Computed values

## cristobalite-type boron phosphate [I-4], under 4 GPa
LDA results
average volume per atom: 10 Å³/atom
measured: BPO4 (I-4) at ambient pressure: volume 10.38 Å³/atom (diffraction)

## PbGe₄S₂Se₃ [R3m]
r2SCAN results
average volume per atom: 24 Å³/atom

## GeV₃C₃Sn [Amm2]
r2SCAN results
bulk modulus K: 139 GPa

## CsNaTe [P-6m2]
PET-OMAD-S (machine-learned potential) results
average volume per atom: 41 Å³/atom

## gamma-TiCu [P4/nmm], +3% shear strain between [100] and [001]
PET-OMAD-S (machine-learned potential) results
E_strain: 3.676 meV/atom
shearing stress: 2.836 GPa

## ScBiO₃ [Cc]
optB88-vdW results
calculated bandgap energy: 2.7 eV

## chalcopyrite CuGaS2 [I-42d]
LDA results
average volume per atom: 18 Å³/atom
measured: volume 18.72 Å³/atom (diffraction)

## LiNiAl2 [Fm-3m], on the lattice of LiPtAl2
r2SCAN results
magnetization M: 0.0 μB per atom